DFT results

HP1-silicon disulfide in P2_1/c (shear strain of +1.2% between the [010] and [100] directions) was studied in TASK, where its electron effective mass m* equals 0.75 mₑ. CaCl2SSr in P2/m was studied in r²SCAN+rVV10, where its electron effective mass m* equals 0.70 mₑ. Within rVV10, fluorine in C2/m is found to have an electron effective mass m* of 1.65 mₑ. Within MVS, CdLi2S3SiTe in Cm is found to have an electron effective mass m* of 0.31 mₑ. potassium pentaselenide in C2/m (external pressure of 2 GPa) was studied in LDA, where its electron effective mass m* equals 0.32 mₑ. AsBiCa2OSr2 in I4mm (under biaxial strain of -3% in the (110) plane) was studied in r2SCAN, where its electron effective mass m* equals 0.22 mₑ. Within r²SCAN+D3(BJ), TaI3Br in C2/m is found to have an electron effective mass m* of 1.39 mₑ. Cu3PSSe3 in Cm was studied in HSE06 (remark: doubtful), where its electron effective mass m* equals 0.43 mₑ. Within rev-vdW-DF2, carbon dioxide phase I (uniaxial [110] strain of +3%, laterally clamped) is found to have an electron effective mass m* of 0.72 mₑ. Within PBEsol+D3(BJ), C12H6Te6 in C2/c is found to have an electron effective mass m* of 1.34 mₑ. Within OFR2, Li5PSe in P4/mmm is found to have an electron effective mass m* of 0.48 mₑ. AlAs4Ga5P2 in Pmm2 (shear strain of +5.4% between the [010] and [001] directions) was studied in optB88-vdW (remark: doubtful), where its electron effective mass m* equals 0.06 mₑ. C5P4 in R3c was studied in r²SCAN+D3(BJ) (remark: doubtful), where its electron effective mass m* equals 2.23 mₑ. Within vdW-DF3-opt1, C4H12F4O2Se2Sn2 in P-1 is found to have an electron effective mass m* of 1.55 mₑ. rhombohedral Ba2BiO6Ta (uniaxially strained by -0.8% along [11-20]) was studied in PBEsol (remark: doubtful: the cells may differ in a second way, such as a distortion that only some of them made, so their differences needn't come from the stated change), where its electron effective mass m* equals 0.48 mₑ. Within LDA, Pb5Ge3O8 in I4mm is found to have an electron effective mass m* of 0.35 mₑ. Within vdW-DF-cx, AgAl5S7Se in R3m is found to have an electron effective mass m* of 0.25 mₑ. Within optB88-vdW, Pb4GeS2Se3 in R-3m (remark: doubtful) is found to have an electron effective mass m* of 0.15 mₑ. Within HLE17, AuK3Na2O2Te in P-4m2 is found to have an electron effective mass m* of 0.66 mₑ. Within PBEsol, Al3As4Ga2P in Imm2 is found to have an electron effective mass m* of 0.13 mₑ. Within LDA, Al6InSb7 in R3 (remark: doubtful) is found to have an electron effective mass m* of 0.30 mₑ. bismuth oxyselenide in I4/mmm (shear strain of +0.75% between the [001] and [100] directions) was studied in r2SCAN, where its electron effective mass m* equals 0.19 mₑ. When unstrained Bi2O2Se (body-centred tetragonal, I4/mmm) is measured, the electron mass is 0.14 m_e (single crystal, in the basal plane, 10 K, ARPES). AlInN5Sc3 in R3m (external pressure of 4 GPa) was studied in r2SCAN, where its electron effective mass m* equals 0.49 mₑ. Within PBEsol, Ca6HfS8 in Fm-3m (uniaxially strained by +1.5% along [111]) is found to have an electron effective mass m* of 0.52 mₑ. CaAsS3 in R-3 (on the lattice of CaPS3) was studied in rev-vdW-DF2, where its electron effective mass m* equals 0.77 mₑ. S4Se6Sn4Zr in P3m1 was studied in rSCAN, where its electron effective mass m* equals 0.52 mₑ. Within vdW-DF2, BaClI in C2/m is found to have an electron effective mass m* of 0.35 mₑ. Within r²SCAN+rVV10, Li2CdTe2 in P21/m (at 1.5 GPa) is found to have an electron effective mass m* of 0.33 mₑ. AsHSr in R3m (under biaxial strain of +0.75% in the (0001) plane) was studied in r²SCAN+rVV10, where its electron effective mass m* equals 0.37 mₑ. Within revTPSS, C8H18N2Te4 in C2/m is found to have an electron effective mass m* of 1.32 mₑ. Within rVV10, C4S6 in P2_1/c (external pressure of 6 GPa) is found to have an electron effective mass m* of 0.90 mₑ. Li2NaRh3S6 in R-3 (uniaxially strained by -0.8% along [0001]) was studied in vdW-DF-cx (remark: doubtful), where its electron effective mass m* equals 0.40 mₑ.